HSE06+D3 gives Hg3(AsO4)I (No. 9) a theoretical E_g^dir of 2.85 eV, a mass density of 9.07 g/cm^3 and an energy relative to competing phases of 28 meV per atom.

r2SCAN meta-GGA gives EuTiO3 (No. 74) a modulus of rigidity (G) of 84 GPa and a Young modulus of 221 GPa. In experiments on EuTiO3 (Pm-3m), the Young's modulus is 280 GPa (from the resonant ultrasound elastic moduli of Li et al.).

GGA-PBE predicts that Te (No. 65) has a formation energy from the elements of 0.04 eV/atom. Experimentally, Te (amorphous) has a formation enthalpy of 2.7 kcal/mol (298 K, relative to crystalline Te).

GGA-PBE predicts that Na4FeO4 (No. 2) has a volume per atom of 13.7 Å3/atom. In experiments on it, the volume is 13.48 Å³/atom (diffraction).

r2SCAN meta-GGA gives PbHgF8 (No. 2) a volume per atom of 14.8 Å3/atom.

r2SCAN+rVV10 predicts that RbBa2LaTe4 (No. 11) has a magnetic moment per atom of 0.00 μB per atom.

GGA-PBE gives Tl3LuF6 (No. 14) (spin polarisation off) a formation energy from the elements of -2.67 eV/atom.

r2SCAN meta-GGA predicts that Ag3GeO4 (No. 218) has a formation energy from the elements of -0.76 eV/atom.

r2SCAN meta-GGA gives As4TeSe5 (No. 1) a formation energy from the elements of -0.09 eV/atom.

GGA-PBE gives CaSnN2 (No. 166) a mass density of 5.78 g/cm^3, an energy relative to competing phases of 9 meV per atom and a cohesive energy E_c of 4.31 eV/atom.

DFT-LDA gives ZnBe5N4 (No. 156) (compare: mixture) a volume V calculated within the local density approximation (LDA) of 7.23 Å3/atom and an E_form calculated within the LDA of -1.082 eV/atom.

r2SCAN meta-GGA gives CuMnO(SO4) (No. 12) a formation energy from the elements of -1.44 eV/atom.

HSE06 hybrid DFT gives Bi2O3 (No. 129) a theoretical electronic band gap of 1.56 eV. Experiment gives Bi2O3 (phase not stated) a band gap of 2.8 eV (n-type).

r2SCAN+rVV10 gives NiS4 (No. 10) a formation energy from the elements of -0.18 eV/atom.

r2SCAN meta-GGA gives LiMnO2 (No. 1) a maximum on-site magnetic moment of 3.31 Bohr magnetons, a magnetization of 0.26 T and an E(lowest non-FM order) − E(FM) of -22 meV per magnetic atom. Experiment gives LiMnO2 (Pmmn) an ordered moment of 3.69 μB (for Mn, 11 K, neutron powder diffraction).

r2SCAN+rVV10 gives Cs3Li2Au3Se4 (No. 10) a magnetic moment per atom of 0.00 μB per atom.

an optimally tuned hybrid with spin-orbit coupling predicts that cubic perovskite BaZrO3 has a theoretical electronic band gap of 5.26 eV. As measured, BaZrO3 (Pm-3m) has a band gap of 5.3 eV (cubic perovskite).

GW (G₀W₀@r2SCAN) gives CaH(NH2) (No. 109) a theoretical electronic band gap of 6.97 eV.

DD-r2SCANH with spin-orbit coupling gives Cs2InGaBr6 (Fm-3m) a lowest direct band-to-band transition energy minus band gap in DD-r2SCANH of 0.76 eV.

r2SCAN meta-GGA gives YbBeSi (P63/mmc) a modulus of rigidity (G) of 71 GPa and a Young modulus of 162 GPa.

DFT-LDA predicts that Cu2MgO4 (No. 13) has a formation energy from the elements of -1.29 eV/atom.

r2SCAN meta-GGA gives Hf9TiOs3Si (No. 194) a mass density of 13.83 g/cm^3, an energy relative to competing phases of 48 meV per atom, a cohesive energy E_c of 6.96 eV/atom and a D(E_F) of 1.13 per eV per atom.

r2SCAN meta-GGA gives TiNbGaC (No. 166) a formation energy from the elements of -0.69 eV/atom.

r2SCAN meta-GGA predicts that LiYbSi2O6 (No. 15) has a volume per atom of 11.8 Å3/atom.